Calculated properties

[r2SCAN meta-GGA] Li7TmPt2 in R-3m: average volume per atom = 17.2 Å³/atom
[DFT-LDA] KYbO2 in P63/mmc: average volume per atom = 14.5 Å³/atom
[r²SCAN+U+rVV10] FeNbCl6 in P-1: crystallographic density Dx = 3.34 g/cm3, energy above the convex hull of competing phases = 69 meV per atom
[DFT (PBE)] Tl2SnCl6 (thallium hexachlorostannate) in Fm-3m: average volume per atom = 30.1 Å³/atom; vs observed: volume 27.53 Å³/atom (diffraction)
[a learned potential, on a structure that the potential relaxed and DFT didn't] La2CeO5 in C2/c: mean atomic volume of the structure optimised with a machine-learned potential and not with DFT = 16.33 Å³/atom, E_f (MLIP energy and geometry, not DFT-relaxed) = -3.740 eV atom⁻¹, MLP-predicted formation energy with respect to competing phases for a structure relaxed by the MLP only, without DFT = 35 meV per atom
[PBEsol+DMFT at 600 K, paramagnetic] VO2 in Pca21, double counting: following, kelvin: 600: paramagnetic DMFT band gap = 0.0 eV, DMFT mass enhancement = 4.2, Sommerfeld coefficient γ per formula unit from DMFT = 40.5 mJ/(mol K²), maximum persistent local magnetic moment along one axis in the paramagnetic state (DMFT) = 0.9 μB, maximum instantaneous local moment along a single axis (DMFT) = 1.57 μB; vs observed: VO2 (P21/c): band gap 0.6 eV (298 K)
[r²SCAN+U] Ra2NdFeO5 in P21/c: O2 release energy = 7.01 eV per molecule
[DFT (PBE)] Ti7O12 in P-6: magnetization M = 0.00 μ_B/atom
[r2SCAN meta-GGA] Sc3Hf2Si3 in Cmcm: average volume per atom = 18.8 Å³/atom
[r2SCAN meta-GGA] YIrSb in Pnma: magnetization M = 0.00 μ_B/atom
[r²SCAN+rVV10] Li2MnO2 in P-3m1: maximum on-site magnetic moment = 4.21 μB, saturation magnetization = 0.00 T, E(lowest non-FM order) − E(FM) = -34.7 meV per magnetic atom
[r²SCAN+U] GdCrO4 in I41/amd: average volume per atom = 13.6 Å³/atom; vs observed: volume 13.66 Å³/atom (diffraction)
[r²SCAN+U+rVV10] Sr3Fe2O5Cl2 in I4/mmm: average volume per atom = 15.3 Å³/atom; vs observed: volume 15.40 Å³/atom (diffraction)
[DD-r²SCANH with spin-orbit coupling] Cs2BeF4 (cesium tetrafluoroberyllate) in Pnma: theoretical energy gap = 12.38 eV
[DFT (PBE)] BeF2 (beryllium fluoride) in P3121: theoretical smallest direct band-gap energy Eg,dir = 8.01 eV
[r²SCAN+rVV10] NaLiBe2F6 in C2/c: crystallographic density Dx = 2.80 g/cm3, energy above the convex hull of competing phases = -14 meV per atom, energy of cohesion = 4.97 eV atom⁻¹